- POI3 (Pnma): r2SCAN+D4 net magnetic moment μ 0.00 μB/atom
- Ge2SeS3 (C2): r2SCANh E_f -0.38 eV/atom
- CsMoCl3 (C2/c): r2SCAN+U+rVV10 site magnetic moment (max.) 2.74 Bohr magnetons, spontaneous magnetization 0.00 T, energy change from FM to the most stable non-FM ordering -89.8 meV per magnetic atom
- kullerudite (nickel diselenide): DFT-r2SCAN average volume per atom 18.6 Å3/atom; vs expt.: NiSe2 (Pa-3): volume = 17.67 Å³/atom (diffraction)
- Ra2MgF6 (I4/mmm): r2SCAN0 E_f -4.09 eV/atom
- MnTiO4 (Cmmm): r2SCAN+U bulk modulus B 240 GPa
- Th3GeO8 (I-42m): DFT-r2SCAN computed VBM–CBM gap 4.64 eV
- NiVO(PO4) (C2/c): PBE+U site magnetic moment (max.) 1.73 Bohr magnetons, spontaneous magnetization 0.52 T, energy change from FM to the most stable non-FM ordering 1 meV per magnetic atom
- NdRh2Si2 (I4/mmm): DFT-PBE (remark: 4f moments left out) net magnetic moment μ 0.00 μB/atom
- LiRuBrF5 (P4/n): r2SCAN+rVV10 site magnetic moment (max.) 1.52 Bohr magnetons, spontaneous magnetization 0.00 T, energy change from FM to the most stable non-FM ordering -39 meV per magnetic atom
- RaGe2 (I41/amd): DFT-r2SCAN volumetric mass density 6.78 g/cm3, signed distance to the hull of all other phases (positive above) 100 meV atom⁻¹, cohesive energy 3.52 eV/atom, total DOS at the Fermi energy 0.35 per eV per atom
- CoVO4 (P4/nmm): DFT-r2SCAN average volume per atom 10.8 Å3/atom
- Ba3Hf2O7 (I4/mmm): DD-RSH-CAM with spin-orbit coupling computed Eg^dir − Eg (DD-RSH-CAM) 0.10 eV
- Fe2O(PO4) (C2/c): PBE+U E_f -2.09 eV/atom
- CdSi4P4Te (P2_1/m): r2SCAN+rVV10 E_f -0.20 eV/atom
- USi2 (I41/amd): DFT-PBE average volume per atom 18.1 Å3/atom; vs expt.: volume = 18.14 Å³/atom (diffraction)
- Ra2BaPoO6 (Fm-3m): DFT-r2SCAN E_f -2.19 eV/atom
- Li2AgBi (F-43m): DFT-r2SCAN volumetric mass density 7.01 g/cm3, signed distance to the hull of all other phases (positive above) 31 meV atom⁻¹, cohesive energy 2.47 eV/atom, total DOS at the Fermi energy 0.008 per eV per atom
- yttrium scandate (YScO3) (Pnma): DFT-r2SCAN volumetric mass density 4.93 g/cm3, signed distance to the hull of all other phases (positive above) 15 meV atom⁻¹, cohesive energy 7.19 eV/atom; vs expt.: density = 4.931 g/cm³ (perovskite, from unit-cell volume)
- CaCd(SeO3)2 (R-3): DFT-r2SCAN E_f -1.44 eV/atom
- CoNiBe2 (Fm-3m): PBEsol, Reuss's bound at 300 K Reuss lower bound on the bulk modulus at T = 300 K from GGA-PBEsol 198 GPa
- Li2ZnSi (P6_3/mmc): DFT-r2SCAN E_f -0.32 eV/atom
- HgSO4 (Pmn21): DFT-HSE06 average volume per atom 13.2 Å3/atom; vs expt.: volume = 12.59 Å³/atom (diffraction)
- BaPtPbF (P4/nmm): DFT-r2SCAN computed VBM–CBM gap 0.00 eV